First-principles data

formula; symmetry; system; functional; mean atomic volume [Å^3/atom]; experiment
InSbNAs; P3m1; -; r²SCAN+rVV10; 22.4; -
InGaO3; C2/m; -; rSCAN; 11.5; InGaO3 (P63/mmc): volume 11.42 Å³/atom (diffraction)
Ga₄PSb₃; P4̄m2; -; GGA-PBEsol; 26.2; -
NiAs-type PtSn; P63/mmc; -2% uniaxial strain along [11-20]; GGA-PBE; 20.8; unstrained PtSn (P63/mmc): volume 19.78 Å³/atom (diffraction)